Calculated properties

Calculations on MgZn<sub>2</sub>SeTe<sub>2</sub> (Immm) with SevenNet-0 (machine-learned potential) yield a V/N of 23.3 A^3/atom.
Calculations on SiCl<sub>4</sub> (I-43m) (at a pressure of 1.5 GPa) with r²SCAN+D3(BJ) yield a V/N of 27.6 A^3/atom.
With DFT-HSE06, we obtain for intermetallic CoPt<sub>2</sub>Cu<sub>3</sub> (Pmmm) a V/N of 13.3 A^3/atom.
Calculations on the cobalt rhodium chloride CoRhCl<sub>6</sub> (R-3) (at a pressure of 12 GPa) with DFT-PBEsol yield a V/N of 15.8 A^3/atom.
With rev-vdW-DF2, we obtain for S (Cmcm) (at a pressure of 4.5 GPa) a V/N of 20.0 A^3/atom. Experimentally, S (Fddd) at ambient pressure has a volume of 25.32 Å³/atom (diffraction).
Calculations on the niobium ruthenium germanide Nb<sub>5</sub>RuGe<sub>2</sub> (P-4m2) with r²SCAN+D3(BJ)-ATM yield a V/N of 16.2 A^3/atom.
Calculations on C14H4Se12 (P21) with r²SCAN+D3(BJ) yield a V/N of 17.9 A^3/atom.
With DFT-HSE06, we obtain for MnGa<sub>2</sub>SbO<sub>8</sub> (Cmmm) (at a pressure of 20 GPa) a V/N of 9.4 A^3/atom.